[DFT-PBEsol] Ba3SrO8 (Imm2): static dielectric constant = 8
[DFT-PBEsol] rhombohedral NaNbS3 (R-3): static dielectric constant = 19
[DFT-r2SCAN] trigonal ordered In0.5Al0.5P0.5As0.5 (P3m1): static dielectric constant = 11
[DFT-r2SCAN] orthorhombic ordered Mg0.75Cd0.25F2 (Immm): static dielectric constant = 6
[DFT-PBEsol] tetragonal ordered SrSe0.8Te0.2 (I4/m): static dielectric constant = 12
[DFT-PBEsol] rock-salt strontium oxide, +1.6% biaxial strain in the (001) plane: static dielectric constant = 22; vs measured: unstrained SrO (Fm-3m): static permittivity = 13
[r2SCAN+D3(BJ)-ATM] Li2O (Pnma), +2.4% biaxial strain in the (001) plane: static dielectric constant = 16; vs measured: Li2O (Fm-3m): static permittivity = 8.06 (by infrared reflectivity, on a single crystal)
[DFT-PBEsol] rhombohedral CdIn2SiO6 (R3), +2.25% biaxial strain in the (0001) plane: static dielectric constant = 16
[DFT-r2SCAN] Be2Zn3S4Se (I-4m2): static dielectric constant = 8
[DFT-r2SCAN] M'-type lutetium tantalate: static dielectric constant = 18; vs measured: static permittivity = 16.2 (M'-type fergusonite, P2/a, ceramic, 300 K, infrared reflectivity fit)
[DFT-r2SCAN] Be2PN3 (Cmc21): static dielectric constant = 9
[DFT-r2SCAN] tetragonal ordered Mg0.25Zn0.75Se (P-4m2): static dielectric constant = 9
[DFT-PBEsol] TeO2 (Fdd2), +3% biaxial strain in the (001) plane, other dimensions held: static dielectric constant = 22; vs measured: unstrained TeO2 (P41212): static permittivity = 23.4 (single crystal, 298 K)
[DFT-PBEsol] monoclinic ordered SrS0.8Se0.2 (C2/m): static dielectric constant = 12
[r2SCAN+D3(BJ)] hexagonal LuAgO2 (P6_3/mmc): static dielectric constant = 10
[DFT-r2SCAN] monoclinic ordered Ba0.2Ca0.8O (C2/m): static dielectric constant = 23
[DFT-PBEsol] monoclinic PbNb2O6 (lead metaniobate) (C2/m): static dielectric constant = 28; vs measured: PbNb2O6 (Amm2): static permittivity = 225 (piezoelectric ceramic)
[DFT-r2SCAN] rhombohedral CsRb2TlCl6 (R3): static dielectric constant = 6
[DFT-r2SCAN] SnNb2O6 (C2/c), -1.5% biaxial strain in the (001) plane: static dielectric constant = 86
[DFT-PBEsol] monoclinic ZnN6 (C2), -2.4% biaxial strain in the (001) plane, other dimensions held: static dielectric constant = 5
[DFT-r2SCAN] cubic ordered Zr0.75Ti0.25O2 (P-43m), +1.6% biaxial strain in the (001) plane: static dielectric constant = 31
[DFT-PBEsol] monoclinic ordered Sc0.25Ga0.5Al0.25N (P2/m): static dielectric constant = 45
[DFT-PBEsol] monoclinic AgPbCl3 (Pm): static dielectric constant = 13
[DFT-PBEsol] rhombohedral Zn3Al2S5Se (R3), -1% biaxial strain in the (0001) plane: static dielectric constant = 9
[r2SCAN+D4] CsCuSe (Cmcm): static dielectric constant = 7
[DFT-r2SCAN] monoclinic ordered Al1.5Ga0.5O3 (Pc): static dielectric constant = 13
[DFT-PBEsol] rhombohedral LaIrH6 (R-3m), +2.4% biaxial strain in the (11-20) plane, other dimensions held: static dielectric constant = 34
[DFT-PBEsol] hexagonal KAlO2 (potassium aluminate) (P6_3/mmc): static dielectric constant = 10
[DFT-r2SCAN] rhombohedral AuSiAs (R3m): static dielectric constant = 12
[DFT-PBEsol] trigonal Mg2SiO4 (magnesium orthosilicate) (P-3m1), +2.4% uniaxial strain along [1-100]: static dielectric constant = 9; vs measured: unstrained Mg2SiO4 (forsterite, orthorhombic, Pnma): static permittivity = 6.2
[DFT-PBEsol] Zn4As2IBr (I-4) (remark: doubtful): static dielectric constant = 14
[DFT-PBEsol] monoclinic LaLuY2O6 (Pm), +1% uniaxial strain along [100], other dimensions held: static dielectric constant = 22